Within GGA-PBEsol, Am<sub>2</sub>O<sub>2</sub>BrCl in #99 is found to have a largest local spin magnetic moment μ<sub>spin</sub> of 6.024 μ_B.

the strontium copper antimonide SrCuSb in #129 was studied in MS-B86bl, where its density of states N(E) averaged over approximately E<sub>F</sub> ± 0.2 eV equals 0.133 states/eV per atom.

Within BEEF-vdW, foordite SnNb<sub>2</sub>O<sub>6</sub> (ε = -3.6% along [100], all other strain components zero) is found to have a computed band gap of 1.63 eV. Experiment gives unstrained SnNb2O6 (C2/c) an optical gap of 2.3 eV (powder, diffuse reflectance).

rocksalt HgSe was studied in r²SCAN+D3(BJ)-ATM, where its computed band gap equals 0.00 eV. Experimentally, HgSe (F-43m) has a band gap of 0.0 eV (zero-gap material).

Hf<sub>2</sub>Sn intermetallic in #139 was studied in LDA, where its computed band gap equals 0.00 eV.

Within MACE-MPA-0 (machine-learned potential), Fe5Pt4Ni in Pmmm (+2.4% biaxial strain in the (001) plane) is found to have an energy relative to the unstrained structure of 16.32 meV per atom and a direction-averaged in-plane stress σ<sub>ip</sub> (positive for tension) of 8.013 GPa.

PuPt<sub>2</sub> intermetallic in #227 was studied in LDA, where its magnetic moment per atom equals 1.70 μB/atom.

Within HISS, TaCo<sub>4</sub>Al<sub>5</sub> intermetallic in #123 (-0.5% equibiaxial strain in (001)) is found to have a computed band gap of 0.00 eV.

Within PET-OMat-S (machine-learned potential), WCu7 in Fm-3m is found to have a mean atomic volume of 12.6 Å^3/atom.

Within r²SCAN+D3(BJ), rhombohedral As<sub>2</sub>Te<sub>3</sub> (+2.4% [0001] uniaxial strain) is found to have an energy relative to the unstrained structure of 1.236 meV per atom and a uniaxial stress (tension positive) of 0.602 GPa.

Within GGA-PBEsol, PbZrP<sub>2</sub>O<sub>8</sub> in #12 is found to have a ΔH<sub>f</sub> of -2.54 eV per atom.

Within r²SCAN+D3(BJ), CS<sub>2</sub> in #62 is found to have a computed minimum direct band gap of 3.304 eV.

TaNb4Ru5 in P2/m (+2.4% uniaxial strain along [001]) was studied in revTPSS, where its density of states N(E) averaged over approximately E<sub>F</sub> ± 0.2 eV equals 0.670 states/eV per atom.

Cs2CuBrCl6 in I4/mmm (+3% shear strain between [001] and [100]) was studied in GGA-PBEsol, where its electron band mass equals 0.25 m0.

Within GGA-PBEsol, Ba2MnNbO6 in Fm-3m (spins alternating (001) planes) is found to have a mean atomic volume of 13.0 Å^3/atom.

RuFe2AlC in P4/mmm (spins parallel) was studied in N12, where its magnetic moment per atom equals 0.23 μB/atom.

the barium nickel oxide Ba<sub>3</sub>Ni<sub>2</sub>O<sub>6</sub> in #139 ((100) plane strained biaxially by -2.4%, remaining dimensions unchanged) was studied in PBEsol+DMFT, where its max. long-lived d moment (PM state) equals 0.880 μ_B, its maximum equal-time d-shell moment equals 1.450 μ_B and its mass enhancement m*/m equals 2.740.

Within r²SCAN0, chalcopyrite AgAlSe<sub>2</sub> (ε = +1.6% along [110], all other strain components zero) is found to have a computed minimum direct band gap of 3.237 eV and a median energy of optical transitions of 7.546 eV. Experiment gives unstrained AgAlSe2 (I-42d) a band gap of 2.55 eV.

Within GGA-PBEsol, the hafnium zirconium molybdenum nitride Hf<sub>2</sub>ZrMoN<sub>2</sub> in #38 is found to have a ΔH<sub>f</sub> of -1.12 eV per atom.

Sn<sub>2</sub>Pt<sub>2</sub>S<sub>6</sub>TeSe in #1 was studied in HSE06+D3(BJ) (remark: doubtful), where its electron band mass equals 0.32 m0.

the silver vanadium oxide AgVO<sub>3</sub> in #148 was studied in r²SCAN, where its threshold energy for strong absorption (10 per micrometer) equals 1.948 eV, its reflectance at 589 nm equals 38.03 %, its n(589 nm) equals 3.912, its extinction coefficient at 589 nm equals 1.061, its n(193 nm) equals 2.023 and its extinction coefficient at 193 nm equals 1.149.

Within RPA@r²SCAN, Pt<sub>2</sub>AuAl intermetallic in #123 (remark: doubtful: it includes the strain energy of another functional's geometry) is found to have a ΔH<sub>f</sub> of -0.63 eV per atom.

Within MACE-MPA-0 (machine-learned potential), Ti<sub>3</sub>Rh<sub>6</sub>SnPb<sub>2</sub> intermetallic in #71 is found to have a Voigt–Reuss–Hill shear modulus of 63.60 GPa, a Hill-averaged Young's modulus of 170.1 GPa, an isotropic Poisson ratio (VRH) of 0.337, a polycrystalline P-wave velocity of 4.849 km s⁻¹, a polycrystalline transverse sound velocity of 2.404 km s⁻¹ and an elastic Debye temperature θ<sub>D</sub> of 317.0 K.

the scandium zirconium phosphide ScZrP<sub>2</sub> in #166 was studied in GGA-PBEsol, where its density of states N(E) averaged over approximately E<sub>F</sub> ± 0.2 eV equals 0.382 states/eV per atom and its ⟨v<sub>F</sub>⟩ equals 6.208 10⁵ m/s.